ZrSi (Cmcm): theory against experiment

### Volume
| source | value | notes |
|---|---|---|
| PBEsol | 20.06 Å³/atom | calculated |
| PET-MAD-S 1.6 (machine-learned potential) | 20.37 Å³/atom | calculated |
| r2SCAN | 20.78 Å³/atom | calculated |
| PET-OMAD-S (machine-learned potential) | 19.92 Å³/atom | calculated |
| PET-OMat-S (machine-learned potential) | 20.78 Å³/atom | calculated |
| PBE | 20.68 Å³/atom | calculated |
| LDA | 19.66 Å³/atom | calculated |
| experiment | 17.49 Å³/atom | diffraction |